{"formula": "BaGa2Ge2O8", "sg": "P2_1/c, no. 14", "xc": "r²SCAN0", "theoretical bandgap [eV]": 6.57}
{"formula": "T′-Nd2CuO4", "sg": "I4/mmm", "case": "on the r2SCAN+U structure", "xc": "HSE06 hybrid DFT", "remark": "4f levels left out", "theoretical bandgap [eV]": 2.33}
{"formula": "chalcopyrite CuGaTe2", "sg": "I-42d", "xc": "HSE06 hybrid DFT", "theoretical bandgap [eV]": 1.33, "observed": "band gap 1.23 eV (chalcopyrite)"}
{"formula": "AgBiP2S6", "sg": "P-1, no. 2", "case": "on the r2SCAN+rVV10 structure", "xc": "HSE06 hybrid DFT", "theoretical bandgap [eV]": 1.92, "observed": "band gap 1.7 eV (powder, 295 K, diffuse reflectance)"}
{"formula": "rock-salt MnO", "sg": "Fm-3m, no. 225", "case": "on the r2SCAN+U structure", "xc": "B3LYP", "theoretical bandgap [eV]": 3.33, "observed": "band gap 3.6 eV (298 K)"}
{"formula": "EuWO4", "sg": "I4_1/a, no. 88", "xc": "HSEsol", "theoretical bandgap [eV]": 1.92}
{"formula": "K2Au2SnS4", "sg": "P-1, no. 2", "case": "on the r2SCAN+rVV10 structure", "xc": "CAM-B3LYP", "theoretical bandgap [eV]": 5.37, "observed": "band gap 2.75 eV (triclinic)"}
{"formula": "NaCl-type GdN", "case": "on the r2SCAN structure", "xc": "TASK", "theoretical bandgap [eV]": 0.00, "observed": "GdN (Fm-3m): band gap 0.95 eV (film, 95 nm, optical absorption)"}